First-principles data

compound	space group	system	theory	remark	result	experiment
NbOClBr2	C2	-	rVV10	-	lowest zone-center optical phonon frequency (negative if imaginary) 39.32 1/cm	-
InRu2Ta	Fm-3m, no. 225	-	DFT-PBEsol	-	density of states N(E) averaged over approximately EF ± 0.2 eV 0.163 states/eV per atom; ⟨vF⟩ 2.765 10⁵ m/s; Voigt–Reuss–Hill shear modulus 116.4 GPa; Hill-averaged Young's modulus 301.5 GPa; C11 385.4 GPa; C12 175.2 GPa	-
Au2MgSi2Ti	P-6m2, no. 187	-	DFT (LDA)	doubtful: it includes the strain energy of another functional's geometry	ΔHf -0.52 eV atom⁻¹	-
tetragonal YNbO4	I41/a	-	N12-SX	-	theoretical smallest direct gap 5.939 eV	YNbO4 (C2/c): band gap 4.1 eV
Pb5SiSn2	P3m1, no. 156	-	DFT-PBEsol	-	C33 60.96 GPa; C44 9.87 GPa; νH 0.354; polycrystalline longitudinal elastic wave velocity vl 2.611 km/s; isotropic aggregate VS 1.241 km/s; Debye temperature from elastic wave velocities 125.3 K	-
Ga2N3Sc	Cmc21, no. 36	-	DFT-r2SCAN	-	lowest zone-center optical phonon frequency (negative if imaginary) 99.95 1/cm; lattice thermal conductivity at 300 K, averaged over x, y and z 56.34 W/m·K; direction-averaged lattice contribution to the thermal conductivity at 300 K with every element isotopically pure 59.23 W/m·K	-
CrLi3Mo2O6	C2/m, no. 12	-	DFT-PBEsol	not the ground state; doubtful	V/N 8.8 Å3/atom	-
CuPdSb2	P-3m1, no. 164	-	r2SCAN+SOC	doubtful	⟨vF⟩ 7.106 10⁵ m/s	-
MoRh2Ru4Ta	P4/mmm, no. 123	-	HSE12s	-	theoretical band gap Eg 0.00 eV	-
Bi3S3Se2	I4/mmm, no. 139	-	DFT (LDA)	-	density of states N(E) averaged over approximately EF ± 0.4 eV 0.496 states/eV per atom	-
AgAlCaZn2	Imm2, no. 44	-	MACE-MPA-0 (machine-learned potential)	-	Voigt–Reuss–Hill shear modulus 18.25 GPa; Hill-averaged Young's modulus 49.12 GPa; νH 0.346; polycrystalline longitudinal elastic wave velocity vl 3.923 km/s; isotropic aggregate VS 1.904 km/s; Debye temperature from elastic wave velocities 234.0 K	-
Sr3In4O9	R3	on the lattice of Sr3Lu4O9	DFT-HSE06	-	theoretical band gap Eg 2.90 eV	-
GeS2	I-42d	-1.5% biaxial strain in the (001) plane	DFT-HSE06	-	V/N 24.3 Å3/atom	unstrained GeS2 (I-42d): volume 22.88 Å³/atom (diffraction)
AgAl2Au2Sr	C2/m, no. 12	-	DFT (LDA)	-	density of states N(E) averaged over approximately EF ± 0.4 eV 0.356 states/eV per atom	-
BeCaO4Zn2	I-42m, no. 121	-	SevenNet-l3i5 (machine-learned potential)	without LO-TO splitting	top zone-centre optical mode 691 1/cm	-
BaO6Ta2	P-31m, no. 162	-	DFT-r2SCAN	-	unit cell dimension a 5.351 Å; unit-cell parameter c 5.681 Å; mass density 7.016 g/cm3; nearest-neighbor distance averaged over all atoms 2.070 Å; shortest Ta nearest-neighbour distance 1.988 Å; distance from Ta to its farthest first-shell neighbor 1.988 Å	BaO6Ta2 (hexagonal, P6/mmm): density 7.65 g/cm³ (experimental density)
I4MnRb2	I4/mmm, no. 139	(001) plane strained biaxially by -1.5%	optB86b-vdW+U	-	highest spin magnetic moment among all atomic sites 4.578 Bohr magnetons	-
Ag3La2Pt4Zn	C222, no. 21	(100) plane strained biaxially by +2%	DFT-HSE06	-	density of states N(E) averaged over approximately EF ± 0.2 eV 0.274 states/eV per atom; total energy per atom referenced to zero strain 8.664 meV/atom; mean in-plane stress (negative in compression) 3.209 GPa	-
Au2ScBO4	I-4	-	SevenNet-0 (machine-learned potential)	-	V/N 12.8 Å3/atom	-
AlBP2	P-4m2, no. 115	-	DFT-PBEsol	-	V/N 15.7 Å3/atom	-
Hf3SSe9Sn2	P3m1, no. 156	-	rVV10	-	ΔHf -0.92 eV atom⁻¹	-
CsErS2	R-3m, no. 166	-	DFT-PBEsol	-	highest spin magnetic moment among all atomic sites 2.780 Bohr magnetons	-
LaPtC2	Amm2	-	DFT-r2SCAN	-	V/N 15.6 Å3/atom	-
Ga2Mg2O5	R3m, no. 160	-	MACE-MPA-0+D3(BJ) (machine-learned potential)	-	C44 52.34 GPa; νH 0.368; polycrystalline longitudinal elastic wave velocity vl 6.986 km/s; isotropic aggregate VS 3.196 km/s; Debye temperature from elastic wave velocities 481.0 K	-